At the DFT (r2SCAN) level, NiScB4 (Pbam) shows an average volume per atom of 8.7 Å^3/atom. When it is measured, the volume is 8.84 Å³/atom (diffraction). At the DFT (r2SCAN) level, Ca2CoSn8 (P4/mmm) shows an average volume per atom of 24.5 Å^3/atom. According to r2SCAN+rVV10, C16H14Cl2N2O2 (P-1) has an average volume per atom of 9.6 Å^3/atom. Experimentally, it has a volume of 10.34 Å³/atom (273 K, diffraction). According to r2SCAN+rVV10, Pd2MnTe3 (P2_1/m) has an average volume per atom of 23.5 Å^3/atom. According to DFT (r2SCAN), SnInZn2Pd4 (P4/mmm) has an average volume per atom of 15.8 Å^3/atom. At the DFT (r2SCAN) level, Pt5Co (Amm2) shows an average volume per atom of 14.9 Å^3/atom. At the DFT (r2SCAN) level, CuIr9Fe2 (P4/mmm) shows an average volume per atom of 13.8 Å^3/atom. At the r2SCAN+rVV10 level, C14H14B2N2NiO8S4 (P-1) shows an average volume per atom of 10.6 Å^3/atom. When C14H14B2N2NiO8S4 (P-1) is measured, the volume is 11.35 Å³/atom (298 K, diffraction). According to DFT (r2SCAN), CuBF4 (P2_1/c) has an average volume per atom of 11.9 Å^3/atom. At the DFT (r2SCAN) level, Rh3Lu (Pm-3m) shows an average volume per atom of 15.7 Å^3/atom. According to DFT (r2SCAN), Pa3CrBa4O12 (Im-3m) has an average volume per atom of 16.4 Å^3/atom. According to DFT (r2SCAN), RaSrPdO2F2 (I4mm) has an average volume per atom of 16.7 Å^3/atom. At the r2SCAN+rVV10 level, Fr2Se2O5 (Cm) shows an average volume per atom of 22.0 Å^3/atom. At the DFT (r2SCAN) level, La2Pd3Zn4Ga (P-4m2) shows an average volume per atom of 19.4 Å^3/atom. According to DFT (r2SCAN), La3NaGeS7 (P6_3) has an average volume per atom of 23.3 Å^3/atom. According to DFT (r2SCAN), NaB15 (I2_12_12_1) has an average volume per atom of 7.6 Å^3/atom. In the lab, NaB15 (Imma) shows a volume of 7.92 Å³/atom (diffraction). According to DFT (r2SCAN), MnWZr (Imma) has an average volume per atom of 16.9 Å^3/atom. According to DFT (r2SCAN), Ti13Co8Al9 (R3m) has an average volume per atom of 14.1 Å^3/atom. At the DFT (r2SCAN) level, Pd3Li2P (R-3m) shows an average volume per atom of 15.2 Å^3/atom. At the DFT (r2SCAN) level, PdAg2Au (F-43m) shows an average volume per atom of 16.8 Å^3/atom. At the DFT (r2SCAN) level, CuZr2Si2 (C2/m) shows an average volume per atom of 16.3 Å^3/atom. At the DFT (r2SCAN) level, Ga2ZnNi4La (R-3m) shows an average volume per atom of 14.9 Å^3/atom. At the DFT (r2SCAN) level, Fe5CoSi2 (P-4m2) shows an average volume per atom of 11.0 Å^3/atom. According to r2SCAN+U+rVV10, CoHF3 (P21/c) has an average volume per atom of 10.3 Å^3/atom. At the DFT (r2SCAN) level, AuPdBa5 (C2/c) shows an average volume per atom of 50.6 Å^3/atom. According to DFT (r2SCAN), TcMgCeN3 (P2_1/m) has an average volume per atom of 12.1 Å^3/atom. At the r2SCAN+rVV10 level, C19H13CoNO5 (C2/c) shows an average volume per atom of 9.3 Å^3/atom. At the r2SCAN+rVV10 level, C6H4Cl2O2 (P2_1/c) shows an average volume per atom of 11.6 Å^3/atom. Experiment gives C6H4Cl2O2 (P21/c) a volume of 12.20 Å³/atom (294 K, diffraction). According to DFT (r2SCAN), Fe7PtN2 (Fm-3m) has an average volume per atom of 11.2 Å^3/atom. According to DFT (r2SCAN), Ti3IrC (Imma) has an average volume per atom of 14.1 Å^3/atom. At the r2SCAN+rVV10 level, Cu2PbTl2Br6 (C2/m) shows an average volume per atom of 31.7 Å^3/atom. According to DFT (r2SCAN), PdLa5 (Cmmm) has an average volume per atom of 33.4 Å^3/atom.